r2SCAN gives F6 Mo1 Ni1 (R-3) an average volume per atom of 13 Å^3/atom. r²SCAN+rVV10 predicts that Cu1 I1 O6 Sr1 (R3) has an average volume per atom of 14 Å^3/atom. r²SCAN+rVV10 predicts that Be1 Cd3 S4 (P6_3mc) has an average volume per atom of 22 Å^3/atom. r²SCAN+rVV10 predicts that CsK2Ag3Bi2 (R-3m) has an average volume per atom of 33 Å^3/atom. r²SCAN+U gives B2 Mn2 Ni1 O6 (Pnn2) an average volume per atom of 10 Å^3/atom. r2SCAN gives triclinic magnesium pyroborate an average volume per atom of 9 Å^3/atom. Measurements on Mg2B2O5 (P-1) find a volume of 9.57 Å³/atom (diffraction). r2SCAN predicts that NiAlSi (I4/mmm) (no spin) has an average volume per atom of 14 Å^3/atom. r2SCAN gives NaCrS2 (R3m) an average volume per atom of 18 Å^3/atom. When NaCrS2 (R-3m) is measured, the volume is 17.67 Å³/atom (4 K, diffraction). r2SCAN predicts that Na3VO3S (R3c) has an average volume per atom of 16 Å^3/atom. PBE gives As1 Sc2 (P4/nmm) an average volume per atom of 20 Å^3/atom. r2SCAN gives Cs2 H6 Ru1 Te1 (Cm) an average volume per atom of 23 Å^3/atom. r²SCANh gives KCaSb (P4/nmm) an average volume per atom of 39 Å^3/atom. r2SCAN predicts that NaGaH4 (sodium gallium hydride) (I-42m) has an average volume per atom of 13 Å^3/atom. Measurements on NaGaH4 (Cmcm) find a volume of 13.32 Å³/atom (diffraction). PBE predicts that Co1 Li1 Mn1 O4 (Imma) has an average volume per atom of 9 Å^3/atom. PBEsol predicts that LiAc2TaO6 (P21/c) has an average volume per atom of 13 Å^3/atom. r²SCAN+U predicts that Fe3 Na5 O8 (P4_32_12) has an average volume per atom of 11 Å^3/atom. r2SCAN predicts that Cs2 Ir1 O4 Pd1 (Amm2) has an average volume per atom of 25 Å^3/atom. PBEsol gives Cr2 Cu1 H2 (I4/mmm) an average volume per atom of 8 Å^3/atom. HSE06 gives Ac3 Fe4 La1 O12 (P4_2/nmc) an average volume per atom of 13 Å^3/atom. PBEsol predicts that Sc8Ru (P-62m) has an average volume per atom of 22 Å^3/atom. r2SCAN predicts that Co5 Ni3 (P4/mmm) has an average volume per atom of 11 Å^3/atom. r²SCAN+rVV10 gives RbTaCl6 (Fm-3m) an average volume per atom of 44 Å^3/atom. r²SCAN+rVV10 predicts that Br6 La1 Na3 (P2_1/c) has an average volume per atom of 28 Å^3/atom. PBE predicts that CaAl2Si2-type BaCd2As2 (P-3m1) has an average volume per atom of 28 Å^3/atom.